DFT results

We ran PBEsol on PPt2 (Fm-3m) and found that its calculated VBM–CBM gap is 0.00 eV.

We ran rev-vdW-DF2 on Al3B5N8 (Amm2) (P = 4 GPa) (remark: doubtful) and found that its hole effective mass (harmonic mean over directions) is 1.099 m_0.

We ran PET-MAD-S 1.6+D3(BJ) (machine-learned potential) on AlAs5Ga4 (Cm) (-2% [010] uniaxial strain) and found that its atomic volume is 22.2 Å³ per atom.

We ran PBEsol on As3In5P2 (R3m) and found that its crystallographic density Dx is 5.275 g/cc, its nearest-neighbor distance averaged over all atoms is 2.583 Å, its lattice parameter along the a axis is 4.247 Å, its lattice constant c is 52.05 Å and its average of the 4 shortest interatomic distances from the In site is 2.602 Å.

We ran PBE on BaSr2Sn3O9 (P4/mmm) (remark: doubtful: it includes the strain energy of another functional's geometry) and found that its formation energy per atom is -2.05 eV/atom.

When AlGa5N6 (P3m1) is calculated with PBEsol, the lattice parameter along the a axis is 3.171 Å, the lattice constant c is 15.47 Å, the crystallographic density Dx is 5.667 g/cc and the nearest-neighbor distance averaged over all atoms is 1.931 Å.

When BiF4Na (R-3m) is calculated with LDA (remark: without LO-TO splitting), the highest phonon wavenumber at q = 0 (without LO–TO splitting) is 443 cm^-1.

When trigonal Te (P3121) (+1% biaxial strain in the (0001) plane) is calculated with PBEsol, the atomic volume is 32.1 Å³ per atom. Experimentally, unstrained Te (P3121) has a volume of 33.94 Å³/atom (diffraction).

When cubic F6FeKRb2 (cell parameters taken from Rb2KScF6) is calculated with r2SCAN (remark: doubtful), the hole effective mass (harmonic mean over directions) is 3.574 m_0.

When GeSi7 (Amm2) (on the lattice of SnSi7) is calculated with GFN1-xTB (tight binding) (remark: without LO-TO splitting), the highest phonon wavenumber at q = 0 (without LO–TO splitting) is 417 cm^-1.

We ran PBEsol on CrN3TiZr (Imm2) ((001) biaxial strain, ε = +1%) and found that its calculated VBM–CBM gap is 0.00 eV.

We ran PBE on BaCrSb2 (I4/mmm) and found that its density of states within about 0.2 eV of the Fermi energy is 0.726 states/eV per atom and its maximum site-projected spin moment is 3.209 Bohr magnetons.

When CsCeO2 (P4/mmm) is calculated with MACE-MPA-0 (machine-learned potential) (remark: doubtful: it relaxed to a cell whose proportions differ from the given one's by over 8%), the B0 is 44 GPa.

We ran GW (G0W0@PBE) on CaCd2P2 (P-3m1) (at 3 GPa) and found that its calculated direct band gap is 1.592 eV. Experiment gives CaCd2P2 (P-3m1) at ambient pressure a band gap of 1.58 eV (powder, photoluminescence).

When a nanosheet of BiInTe3 is calculated with LDA, the lattice parameter along the a axis is 4.243 Å, the b is 7.335 Å, the nearest-neighbor distance averaged over all atoms is 2.941 Å and the vertical distance between the top and bottom atoms is 7.283 Å.

We ran PET-OMat-S (machine-learned potential) on CaINNa2 (P4/mmm) (-3% [100] uniaxial strain) and found that its atomic volume is 22.9 Å³ per atom.

We ran GW (G0W0@LDA) on fluorite O2Zr (P = 7.5 GPa) and found that its calculated direct band gap is 5.356 eV. Measurements on O2Zr (monoclinic, P21/c) at ambient pressure find a smallest direct gap of 5.3 eV (electron energy loss spectroscopy).

When TiSi (Cmmm) is calculated with RPBE, the frequency of the lowest Γ-point optical mode (negative values denote imaginary frequencies) is 127.0 cm^-1.

We ran r2SCAN on a nanosheet of Cl6CrTi and found that its E_vac − E_CBM is 5.24 eV.

We ran PBE on Ge4Si3Ta (P-43m) and found that its polycrystalline Poisson's ratio ν (Hill average) is 0.338, its vL (polycrystal) is 4.605 km/s, its transverse sound velocity vt of the polycrystalline aggregate is 2.278 km/s and its Debye temperature from elastic wave velocities is 266.2 K.

We ran PBE+D3(BJ) on Mo3NbS4Se4 (P3m1) ((0001) biaxial strain, ε = +4.5%) and found that its lattice parameter along the a axis is 3.388 Å, its lattice constant c is 24.31 Å, its crystallographic density Dx is 5.668 g/cc, its nearest-neighbor distance averaged over all atoms is 2.504 Å, its smallest first-neighbour distance of niobium is 2.586 Å and its d_max from Nb to its first coordination shell is 2.587 Å.

When Al2GaN4Sb (Pm) is calculated with MACE-MPA-0 (machine-learned potential), the arithmetic mean of the Voigt and Reuss shear moduli is 29.19 GPa and the isotropic Young's modulus in the Voigt–Reuss–Hill (VRH) scheme is 81.37 GPa.

When CdMnTe2 (P3m1) is calculated with LDA (remark: not the ground state; doubtful: the gap is so narrow that the bands may be inverted), the me* is 0.99 m_0.

When Tl8SeS4Te3 (Cmm2) is calculated with PET-OMat-S (machine-learned potential), the atomic volume is 31.0 Å³ per atom.